First-principles data

compound, space group, system, method, remark, result, observed
rhombohedral Fe8Ni, No. 148, -, r2SCAN, -, largest atomic moment 2.84 μB; magnetisation 2.49 T; size of the spin polarisation at Fermi level 46 %; lead of parallel spins over the best other order 265 meV per magnetic atom, -
tetragonal Ga2GeTe4, No. 82, -, HSE06, -, calculated least direct gap 1.62 eV, -
Ag2CdSiTe4, I-42m, -, HSE06+D3, -, volume 29.9 Å³/atom, -
rhombohedral As8Te3, No. 166, -, r2SCAN+D4, -, bulk modulus 38 GPa, -
hexagonal Sn3Sr2Zn, No. 194, -, r2SCAN, -, density 5.42 g/cm³; energy above competing phases -4 meV/atom; cohesive energy 3.09 eV/atom; states at Fermi level 0.07 per eV per atom, -
Ce3Zn4Si4, Immm, -, r2SCAN, the magnetic order is undecided, net magnetic moment 0.27 μB/atom, -
Tl6SnBr8, R-3, (0001) surface, the study of adsorption in HSE06 (starting from r2SCAN+rVV10's structures), -, adsorption energy of CO by HSE06 -0.06 eV, -
LiMgZr, P-3m1, -, r2SCAN, -, formation energy 0.04 eV/atom, -
CrNb4S8, P63/mmc, (0001) surface, RPBE, -, adsorption energy of O by RPBE -0.44 eV; adsorption energy of CO by RPBE -1.23 eV; adsorption energy of O less that of CO by RPBE 0.79 eV, -
hexagonal C18Hf36NiSi17, No. 187, -, r2SCAN, -, net magnetic moment 0.00 μB/atom, -
monoclinic KLaO3Pd, No. 12, -, r2SCAN, -, net magnetic moment 0.00 μB/atom, -
orthorhombic Au4Ga4Sr3, No. 71, "neutral missing Sr atom, Sr-rich", r2SCAN, -, formation energy 3.17 eV, -
rhombohedral Ba3NaNbO6, No. 167, -, r2SCAN, -, depth of the self-trapped hole's level 1.91 eV; hole self-trapping energy 0.695 eV, -
trigonal GeNiO6Te, No. 149, -, HSE06, -, volume 10.6 Å³/atom, -
trigonal CuLuS2, No. 156, -, HSE06, -, net magnetic moment 0.00 μB/atom, -
Li3Ga2, R-3m, -, r2SCAN+rVV10, -, net magnetic moment 0.00 μB/atom, -
hexagonal TeZn, No. 186, (11-20) surface plane, r2SCAN+rVV10, -, ionization energy 5.42 eV, TeZn (F-43m): ionisation energy = 5.79 eV
tetragonal Ag2HgSnTe4, No. 82, -, r2SCAN+rVV10, -, formation energy -0.14 eV/atom, -
Dy3Cu6Sn5, Immm, (031) surface, r2SCAN+rVV10, -, surface energy 1.23 J/m2, -
triclinic K2Se3Si, No. 2, -, r2SCAN+rVV10, -, calculated band gap 2.50 eV, -
monoclinic Cs2Se4Si, No. 12, -, r2SCAN+rVV10, -, volume 34.9 Å³/atom, "volume = 35.12 Å³/atom (298 K, diffraction)"
tetragonal Li2MgS4Sn, No. 82, -, HSE06, -, volume 22.3 Å³/atom, -
ScIrAl5, P4/mmm, (112) surface, r2SCAN, -, work function 4.56 eV, -
double perovskite MnNiO6Sc2, -, -, r2SCAN+U, -, largest atomic moment 2.65 μB; magnetisation 0.59 T; lead of parallel spins over the best other order 1 meV per magnetic atom, -